Calculated properties

SOGGA run on Mo4GaC2As (P-6m2) finished: formation energy = -0.19 eV per atom
DFT (r2SCAN) run on TaW3 (Immm), -1% biaxial strain in the (001) plane finished: lowest optical phonon at the zone centre (negative if imaginary) = 146.0 cm⁻¹
BLYP run on CrMgO2 (P4/mmm) (remark: not the ground state) finished: volume = 10.3 Å³ per atom
hybrid DFT (HSE06) run on Ga2ZnGeN4 (I-42m), (001) biaxial strain, ε = +4.5% finished: calculated smallest direct gap = 2.549 eV; vs observed: unstrained Ga2ZnGeN4 (alloy, P63mc): band gap 3.02 eV
DFT (PBEsol) run on ZrSnCl6 (R-3) (remark: doubtful: two programs disagree under PBEsol) finished: hole mass (harmonic mean over directions) = 1.604 m_e
DFT (PBEsol) run on RhIr2V (P4/mmm), (110) biaxial strain, ε = -2% finished: calculated band gap = 0.00 eV
hybrid DFT (HSE06) run on CdGeIn4O8 (R3m) finished: calculated band gap = 1.03 eV
PET-OMAD-S (machine-learned potential) run on Si5C4Ge (Cm) finished: shear modulus (Hill average) = 130.0 GPa, Young's modulus (Hill average) = 312.1 GPa, Poisson's ratio (Hill average) = 0.200, Vickers hardness (empirical estimate) = 19.63 GPa, longitudinal speed of sound in a polycrystal = 9.761 km/s, transverse speed of sound in a polycrystal = 5.977 km/s
WC run on RuMnHf2 (Fm-3m) finished: magnetic moment = 0.09 μB per atom
hybrid DFT (HSE06) run on PtCo4Sc5 (P4/mmm) finished: bulk modulus = 90 GPa
SevenNet-0 (machine-learned potential) run on hexagonal perovskite NiBaO3, -1% axial strain in the [0001] direction finished: energy relative to the unstrained cell = 0.755 meV/atom, uniaxial stress, positive in tension = -1.768 GPa
hybrid DFT (HSE06) run on AuAgY2Te (P-6m2), at 6 GPa (remark: without LO-TO splitting) finished: highest zone-center phonon = 211 cm⁻¹
DFT (PBEsol) run on Ra4As3PH4 (R3m) (remark: doubtful) finished: mean electronic relative permittivity = 7.578, long-wavelength refractive index (mean over directions) = 2.753
DFT (PBEsol) run on LaN (P63/mmc), on the lattice of YN finished: density of states within about 0.2 eV of the Fermi level = 0.281 states/eV per atom, mean Fermi velocity = 3.885 10⁵ m/s
DFT (r2SCAN) run on TlLiI2 (Cmcm) finished: hole mass (harmonic mean over directions) = 0.551 m_e
SCAN run on MgPb2S2Se (I4/mmm) finished: volume = 24.7 Å³ per atom
PET-MAD-S 1.6+D3(BJ) (machine-learned potential) run on PtS2Cl2 (C2/m) finished: formation energy = -0.56 eV per atom
rMS-RPBEl run on BeGeN2 (I-42d) finished: hole mass (harmonic mean over directions) = 0.534 m_e
DFT (r2SCAN) run on ScLu3S3O4 (Amm2) finished: static dielectric constant = 21.1
rigid-ion Morse (force field) run on ZrSi2O6 (P-31m) finished: bulk modulus = 283 GPa
hybrid DFT (HSE06) run on Ag2Ga2STe3 (C2) finished: volume = 28.4 Å³ per atom
DFT (r2SCAN) run on Co2SbAsO2 (P2_1) finished: electron effective mass = 1.02 electron masses
r2SCANh run on NiO (R-3m), -3% uniaxial strain along [1-100] (remark: doubtful: the step to a band edge, which was taken from another method's bands, may not hold here) finished: calculated band gap = 3.98 eV; vs observed: unstrained NiO (R-3m): band gap 3.5 eV (4 K, optical reflectivity)
DFT (PBEsol) run on Al7AsSb6 (R3m) (remark: without LO-TO splitting) finished: highest zone-center phonon = 352 cm⁻¹
DFT (PBEsol) run on BaPt2Ni (R-3m) finished: bulk modulus = 77 GPa
MACE-MPA-0 (machine-learned potential) run on CdSiS3 (R-3) finished: formation energy = -0.44 eV per atom
HSE12 run on MnCuAs (P4/nmm), (001) biaxial strain, ε = -1% (remark: not the ground state; doubtful: it relaxed to a cell whose proportions differ from the given one's by over 8%) finished: magnetic moment = 1.64 μB per atom
hybrid DFT (HSE06) run on HfPdAgGa (F-43m) finished: density of states within about 0.2 eV of the Fermi level = 0.271 states/eV per atom, mean Fermi velocity = 6.772 10⁵ m/s, shear modulus (Hill average) = 18.25 GPa, Young's modulus (Hill average) = 52.53 GPa, elastic constant C11 = 145.0 GPa, elastic constant C12 = 143.9 GPa
DD-PBE0 run on LiN3 (R-3m) finished: calculated smallest direct gap = 7.380 eV
DFT (r2SCAN) run on Cu2Au2Ag (C2/m) finished: mean distance from Au to its 12 nearest neighbours = 2.793 Å, mean distance from Ag to its 12 nearest neighbours = 2.802 Å
DFT (PBEsol) run on Al2In2P3As (R3m), (0001) biaxial strain, ε = +1.5% finished: energy relative to the unstrained cell = 4.830 meV/atom, mean in-plane stress, positive in tension = 2.158 GPa
hybrid DFT (HSE06) run on Ga2AgZr (P4/mmm), (001) biaxial strain, ε = +3% (remark: without LO-TO splitting) finished: highest zone-center phonon = 210 cm⁻¹